Computed values

Formula	Symmetry	Case	Functional	Remark	Result	experimental value
CsLi₃S₂	P-3m1	(0001) biaxial strain, ε = +1%	r2SCAN meta-GGA	doubtful	lattice constant c 6.237 Å	-
GaIn₃Pt₂	P-4m2	ε_[100] = -1%, uniaxial	DFT (PBE)	-	lattice constant c 6.415 Å; density 10.40 g/cm³; mean distance to the nearest neighbour 2.732 Å; shortest distance from Pt to its first shell of neighbours 2.697 Å; longest distance from Pt to its first shell of neighbours 2.807 Å; mean transverse strain 0.377 %	-
LiNaNb₂O₆	R3	(11-20) biaxial strain, ε = +3%	DFT (PBEsol)	-	lattice constant c 15.26 Å; density 4.177 g/cm³; mean distance to the nearest neighbour 1.961 Å; shortest distance from Li to its first shell of neighbours 2.149 Å; longest distance from Li to its first shell of neighbours 2.572 Å; strain normal to the (11-20) plane -1.788 %	-
MgO₄Zn₃	I-42m	(100) biaxial strain, ε = -1.5%	DFT (PBE)	-	lattice constant c 9.087 Å; density 4.854 g/cm³; mean distance to the nearest neighbour 1.986 Å; shortest distance from O to its first shell of neighbours 1.979 Å; longest distance from O to its first shell of neighbours 1.998 Å; strain normal to the (100) plane 2.131 %	-
Au₃RbSe₂	P-3m1	-	DFT (PBEsol)	doubtful	lattice constant c 5.337 Å	c = 5.224 Å (single crystal, single-crystal diffraction)
BiO₆Ru₂Ti	R3	(11-20) biaxial strain, ε = +2%	DFT (PBEsol)	-	lattice constant c 15.45 Å; density 7.923 g/cm³; mean distance to the nearest neighbour 2.006 Å; shortest distance from Bi to its first shell of neighbours 2.193 Å; longest distance from Bi to its first shell of neighbours 2.270 Å; strain normal to the (11-20) plane -3.063 %	-
N₆Nb₂Ti₃Zr	P4/mmm	ε_[100] = +3%, uniaxial	r2SCAN meta-GGA	-	lattice constant c 13.00 Å; density 6.610 g/cm³; mean distance to the nearest neighbour 2.117 Å; shortest distance from Nb to its first shell of neighbours 2.126 Å; longest distance from Nb to its first shell of neighbours 2.317 Å; mean transverse strain -0.800 %	-
AgIn	P4/mmm	-0.5% biaxial strain in the (100) plane	DFT (PBEsol)	-	lattice constant c 4.164 Å; density 9.339 g/cm³; mean distance to the nearest neighbour 3.015 Å; shortest distance from Ag to its first shell of neighbours 3.015 Å; longest distance from Ag to its first shell of neighbours 3.106 Å; strain normal to the (100) plane 0.963 %	-